DFT results

NiIn$_{2}$(0 1 0) slab (Fddd), 11.7 Å thick
functional: r2SCAN
avg. NN distance r$_{NN}$: 2.604 angstrom
slab thickness between the outermost nuclei: 10.86 angstrom
shortest interatomic distance d$_{min}$: 2.531 angstrom

Pb$_{2}$Sn$_{4}$S$_{3}$Se$_{3}$(10-10) slab (P-3m1), 3.6 Å thick
functional: LDA
E$_{vac}$ − E$_{VBM}$: 4.68 eV

BaLaNO (R3m)
functional: PBEsol+D3
conduction-band effective mass: 0.72 m0

Ag$_{4}$Zn$_{3}$ (I4/mmm)
functional: HSE06
remark: doubtful
electronic DOS in a window of about ±0.4 eV centered on the Fermi energy: 0.251 states/eV per atom

Rh$_{7}$Ni$_{2}$ (P-31m), $\mathrm{Fe_{Ni}}$ defect, substitution level 1/6
functional: r2SCAN
energy of substitution: -0.51 eV

platinum monosulfide (P4$_{2}$/m), $\mathrm{Ag_{Pt}}$ defect (site 2 of 3), substitution level 1/16
functional: PET-OMAD-S (machine-learned potential)
energy of substitution: 0.89 eV

ScFe$_{12}$ (Immm)
functional: r2SCAN
electronic DOS in a window of about ±0.4 eV centered on the Fermi energy: 0.624 states/eV per atom
spin polarization around the Fermi energy: -47.14 %
highest spin magnetic moment among all atomic sites: 2.899 Bohr magnetons

Nb$_{2}$Mn$_{3}$Ge (R-3m), $\mathrm{V_{Mn}}^{×}$ defect, 24-atom supercell, referenced to the pure elements
functional: mBEEF
remark: doubtful: it includes the strain energy of another functional's geometry
E$_{f}$: 2.11 eV

Hf$_{2}$MoTi$_{2}$S$_{5}$Se$_{5}$ (Cm)
functional: HSE06
computed bandgap: 0.00 eV

Ca$_{2}$Mg$_{3}$Ga (R-3m), $\mathrm{Ga_{Mg}}^{×}$ defect, 24-atom supercell, referenced to the pure elements
functional: r²SCAN+D4
remark: doubtful: it includes the strain energy of another functional's geometry
E$_{f}$: -0.62 eV

Ni3In (P63/mmc), Ag substituting for Ni, 16.7% Ag
functional: WC
remark: doubtful
electronic DOS in a window of about ±0.4 eV centered on the Fermi energy: 1.032 states/eV per atom
total magnetic moment per cell: 0.000 Bohr magnetons

SrCaMnSe3 (Cmcm), neutral Mn vacancy, 36-atom cell, from the pure elements
functional: SevenNet-0 (machine-learned potential)
remark: not the ground state
E$_{f}$: 1.10 eV

MgSc$_{4}$ZnO$_{8}$ (R3m), $\mathrm{V_{Sc}}^{×}$ defect (6-fold site), 28-atom host supercell
functional: HSE06
average nearest-neighbor outward relaxation at the defect site: 0.197 angstrom
maximum displacement of a host atom from its unrelaxed position: 0.260 angstrom

Ca$_{2}$Cu$_{4}$SiGe(10-10) slab (P-3m1), 3.5 Å thick
functional: HSE06
remark: doubtful: it includes the strain energy of another functional's geometry
surface energy: 1.22 J/m^2

Zr$_{3}$Ir$_{2}$AuAl$_{3}$(10-10) slab (P-62m), 18.9 Å thick
functional: vdW-DF-cx
work function φ: 3.57 eV

Sc2TiZnN (P4/mmm), neutral N vacancy, 30-atom cell, from the pure elements
functional: HSE06
remark: doubtful: it includes the strain energy of another functional's geometry
E$_{f}$: 5.19 eV

In$_{3}$GaTeSe$_{3}$ (R3m), $\mathrm{Sn_{Ga}}$ defect, substitution level 1/4
functional: optPBE-vdW
remark: doubtful: the moment doesn't fit the electron count, so bands are partly filled on this k-mesh
computed HOMO-LUMO gap: 0.000 eV

CrPd$_{6}$In (Pmmm), $\mathrm{Mg_{In}}$ defect, substitution level 1/4
functional: PBEsol
electronic DOS in a window of about ±0.4 eV centered on the Fermi energy: 0.953 states/eV per atom
total magnetic moment per cell: 0.000 Bohr magnetons
highest spin magnetic moment among all atomic sites: 2.785 Bohr magnetons

CuCr5Se8 (I-4m2), neutral Cr vacancy (6-fold site), 28-atom cell
functional: r²SCAN+rVV10
electronic DOS in a window of about ±0.4 eV centered on the Fermi energy: 0.334 states/eV per atom
spin polarization around the Fermi energy: 67.66 %
total magnetic moment per cell: 24.01 Bohr magnetons
highest spin magnetic moment among all atomic sites: 3.224 Bohr magnetons

cotunnite (PbCl2) (Pnma), (110) surface, 7.2 Å film
functional: HSEsol
computed bandgap: 4.25 eV
experiment: bulk PbCl2 (orthorhombic, Pnma): band gap 4.88 eV (298 K)

Sc$_{3}$VRu$_{4}$(1 1 0) slab (P4/mmm), 6.6 Å thick
functional: r2SCAN
electronic DOS in a window of about ±0.2 eV centered on the Fermi energy: 0.885 states/eV per atom

TaNb$_{2}$As(1 0 0) slab (I-4), 10.3 Å thick
functional: r2SCAN
avg. NN distance r$_{NN}$: 2.603 angstrom
slab thickness between the outermost nuclei: 9.835 angstrom
shortest interatomic distance d$_{min}$: 2.544 angstrom

ZrCuSn (P31m), $\mathrm{V_{Sn}}^{×}$ defect (6-fold site), 27-atom supercell, referenced to the pure elements
functional: GAM
remark: doubtful: it includes the strain energy of another functional's geometry
E$_{f}$: 3.17 eV

Heusler YCu$_{2}$In(1 1 0) slab (Fm-3m), 4.6 Å thick
functional: HSE06
computed bandgap: 0.00 eV

Mg$_{3}$Sc$_{4}$Cu (P4/mmm), $\mathrm{Cd_{Mg}}$ defect (13-fold site), substitution level 1/12
functional: r2SCAN
energy of substitution: -0.60 eV

Ga3PAs2, (010) film, about 10 Å thick ({10-10} on the underlying hexagonal axes), with Bi for the outermost As
functional: r2SCAN
work function φ: 3.50 eV

SiSTe (P2$_{1}$/c)
functional: PET-OMAD-S+D3(BJ) (machine-learned potential)
atomic volume: 25.8 Å3/atom

Cd$_{3}$Zn$_{2}$SeTe$_{4}$(11-20) slab (R3m), 8.8 Å thick
functional: rev-vdW-DF2
computed bandgap: 1.46 eV

Ni$_{3}$Sn(0 0 1) slab (Pmmn), 4.5 Å thick
functional: r2SCAN
computed bandgap: 0.00 eV
experiment: bulk Ni3Sn (P63/mmc): band gap 0 eV (metallic, no gap)

CaNi$_{2}$In$_{2}$(1 1 0) slab (C2/m), 11.1 Å thick
functional: r2SCAN
computed bandgap: 0.00 eV

RhCo2NiAg2 (P1)
functional: PET-OMat-S (machine-learned potential)
bulk modulus B$_{0}$: 140 GPa

TaNb$_{2}$Mn$_{3}$ (P4/mmm), $\mathrm{H_{i}}^{×}$ defect, 24-atom host supercell
functional: PBEsol
electronic DOS in a window of about ±0.4 eV centered on the Fermi energy: 0.523 states/eV per atom